{"compound": "tetragonal LiTi", "space_group": "P4/nmm, #129", "method": "PBEsol", "(ρλ)_c [10⁻¹⁶ Ω m²]": 10.35}
{"compound": "cubic sodium tetrathiophosphate (Na3PS4)", "space_group": "I-43m, #217", "method": "PBEsol", "bulk modulus B [GPa]": 26}
{"compound": "hexagonal boron monoarsenide (BAs)", "space_group": "P63/mmc, #194", "system": "+4.5% strain applied along the [11-20] axis", "observed": "unstrained BAs (F-43m): volume 13.63 Å³/atom (diffraction)", "method": "rev-vdW-DF2", "atomic volume [Å^3/atom]": 19.1}
{"compound": "monoclinic Sn2SSe3", "space_group": "P2/m, #10", "system": "biaxially strained by +3.6% in the (001) plane, cell otherwise fixed", "method": "PBE+D3(BJ)", "average nearest-neighbor distance ⟨dNN⟩ [Å]": 2.726, "min. Se–1NN distance [Å]": 2.757, "largest Se–ligand distance in the first coordination shell [Å]": 2.763}
{"compound": "HfTiS2Se2", "system": "sheet, +1.5% biaxial strain in its plane", "method": "PBEsol", "computed smallest valence-to-conduction band gap at the same k-point [eV]": 0.227}
{"compound": "cubic SnPbBa2O6", "space_group": "Fm-3m, #225", "method": "PW91", "atomic volume [Å^3/atom]": 15.9}
{"compound": "rhombohedral BiSbSTe2", "space_group": "R3m, #160", "method": "LDA", "remark": "doubtful: it includes the strain energy of another functional's geometry", "formation energy from the elements [eV/atom]": -0.25}
{"compound": "Mg2AsI", "space_group": "R3m", "method": "PBE+D3(BJ)", "remark": "without LO-TO splitting", "maximum zone-center phonon frequency (no LO-TO splitting) [1/cm]": 349}
{"compound": "rhombohedral Ti3ZrN4", "space_group": "R-3m, #166", "system": "(0001) biaxial strain, ε = -1.5%", "method": "PBE", "density of states N(E) averaged over approximately EF ± 0.2 eV [states/eV per atom]": 0.398, "E_strain [meV atom⁻¹]": 7.315, "mean biaxial stress (tension positive) [GPa]": -7.592}
{"compound": "trigonal AlTlPAs", "space_group": "P3m1, #156", "method": "PBEsol", "bulk modulus B [GPa]": 62}
{"compound": "tetragonal zirconium(IV) oxide", "system": "(001) biaxial strain, ε = -1.5%", "observed": "unstrained ZrO2 (tetragonal, P42/nmc): highest zone-centre phonon 648 cm⁻¹ (powder, Raman spectroscopy)", "method": "PBEsol", "remark": "without LO-TO splitting", "maximum zone-center phonon frequency (no LO-TO splitting) [1/cm]": 669}
{"compound": "cubic Ni2V3NbB", "space_group": "Fd-3m, #227", "method": "PBE", "atomic volume [Å^3/atom]": 12.8}
{"compound": "rhombohedral AlInSe3", "space_group": "R32, #155", "method": "LDA", "wavenumber of the lowest-lying optical phonon at the Brillouin zone centre (negative if imaginary) [1/cm]": 62.08}
{"compound": "NaIn", "space_group": "Pm-3m", "method": "LDA", "density of states N(E) averaged over approximately EF ± 0.2 eV [states/eV per atom]": 0.522, "mean magnitude of the group velocity on the Fermi surface [10⁵ m/s]": 10.63}
{"compound": "tetragonal NbBa2YO6", "space_group": "P4/mmm, #123", "observed": "NbBa2YO6 (Fm-3m): volume 14.99 Å³/atom (diffraction)", "method": "MACE-MPA-0 (machine-learned potential)", "atomic volume [Å^3/atom]": 15.9}
{"compound": "cubic Laves phase Rh2Sr", "method": "RPBE", "wavenumber of the lowest-lying optical phonon at the Brillouin zone centre (negative if imaginary) [1/cm]": 74.35}